Computed values

PET-OMAD-S (machine-learned potential) run on L12 AuPd3 finished: mean atomic volume = 15.1 Å3/atom
rev-vdW-DF2 run on GeBiSbS4 (R3m, #160) finished: density of states N(E) averaged over approximately E_F ± 0.2 eV = 0.415 states/eV per atom
PBEsol run on VS2, sheet finished: length of lattice vector a = 3.126 Å, mean nearest-neighbour (NN) spacing = 2.331 Å, out-of-plane distance between the outermost atoms = 2.950 Å, shortest center-to-vertex distance in the V coordination polyhedron = 2.331 Å, maximum first-shell bond length around vanadium = 2.331 Å
RPBE run on Mo2K3O7Br (P6_3/mmc, #194) finished: calculated minimum direct band gap = 3.165 eV
rev-vdW-DF2 run on PbZnSe2 (R3m) finished: ΔE_f = -0.51 eV/atom
PBE run on ZrHfPbBaO6 (Pmmm, #47) finished: ΔE_f = -2.92 eV/atom
HSE06@PBE run on ordered SnS1.6Se0.4 (P3m1, #156) finished: calculated energy gap = 1.38 eV; vs measured: SnS1.6Se0.4 (alloy, P-3m1): band gap = 1.9 eV (300 K, piezoreflectance)
SevenNet-l3i5 (machine-learned potential) run on theta-Al2O3 finished: mean atomic volume = 9.6 Å3/atom; vs measured: volume = 9.37 Å³/atom (diffraction)
PBE+D3(BJ) run on scandium vanadium telluride ScVTe4 (P-6m2, #187) finished: ρ = 6.462 g/cm3, mean nearest-neighbour (NN) spacing = 2.799 Å, length of lattice vector a = 3.599 Å, c-axis lattice parameter = 13.89 Å, average nearest-neighbor distance at the 6-coordinate Sc site = 2.897 Å
HSE06@PBE run on SnSi5Ge6 (C2, #5), +2% biaxial (010) strain at constant perpendicular cell length finished: calculated minimum direct band gap = 1.083 eV
r2SCAN run on yttrium scandium gallium nitride YSc4GaN6 (Cmmm, #65) finished: CBM effective mass = 0.30 m₀
r2SCAN run on rhodium boride Rh5B4 (P6_3/mmc, #194) finished: length of lattice vector a = 3.322 Å, c-axis lattice parameter = 20.32 Å, ρ = 9.542 g/cm3, mean nearest-neighbour (NN) spacing = 2.125 Å, shortest center-to-vertex distance in the Rh coordination polyhedron = 2.071 Å, maximum first-shell bond length around rhodium = 2.291 Å; vs measured: a = 3.306, c = 20.394 Å (hexagonal), density = 9.6 g/cm³ (hexagonal, theoretical density from lattice)